When fcc lithium metal is calculated with DFT (r2SCAN), the volume per atom is 21.0 Å³ per atom. In the lab, it shows a volume of 21.35 Å³/atom (diffraction). We ran DFT-PBE on zirconium titanium molybdenum silicide (ZrTi₂MoSi₈) in #21 (-3.6% uniaxial strain along [001], other dimensions held) and found that its average nearest-neighbor distance ⟨dNN⟩ is 2.531 angstrom, its minimum distance from Zr to its nearest neighbors is 2.634 angstrom and its maximum first-shell bond length around zirconium is 2.858 angstrom. We ran DFT-PBEsol on NaLiS2 in P63/mmc (-0.8% uniaxial strain along [1-100]) and found that its cell length a is 4.110 angstrom, its c-axis lattice parameter is 10.33 angstrom, its volumetric mass density is 2.054 g/cc, its average nearest-neighbor distance ⟨dNN⟩ is 2.419 angstrom, its minimum distance from Li to its nearest neighbors is 2.596 angstrom and its maximum first-shell bond length around lithium is 2.613 angstrom. When Hf₂N₂S in #164 is calculated with DFT-PBEsol, the incompressibility is 181 GPa. We ran SevenNet-0+D3(BJ) (machine-learned potential) on tetragonal perovskite BTO (+1.2% uniaxial strain along [001]) and found that its lowest optical phonon frequency at Γ (imaginary shown as negative) is -52.99 cm^-1. When thallium(I) carbonate in #12 (+3% biaxial strain in the (010) plane) is calculated with DFT-PBEsol, the volume per atom is 17.5 Å³ per atom. When ordered GaHf₀.₅Zr₀.₅P₂F in #44 (at 2 GPa) is calculated with PET-OMAD-S+D3(BJ) (machine-learned potential), the volume per atom is 17.9 Å³ per atom. When Hf2ZrSe6 in P-3m1 is calculated with rev-vdW-DF2, the volume per atom is 25.4 Å³ per atom. When Hf2ZrTiS8 in I-42m is calculated with SevenNet-0 (machine-learned potential), the volume per atom is 20.1 Å³ per atom. When ZrTiMoN3 in P3m1 is calculated with MACE-MPA-0 (machine-learned potential) (remark: without LO-TO splitting), the highest Γ-point phonon frequency is 482 cm^-1. We ran DFT-PBEsol on cadmium ferrite in #141 and found that its highest spin magnetic moment among all atomic sites is 3.639 μ_B. We ran DFT-PBE on In₃NP₂ in #71 and found that its calculated electronic band gap is 0.00 eV.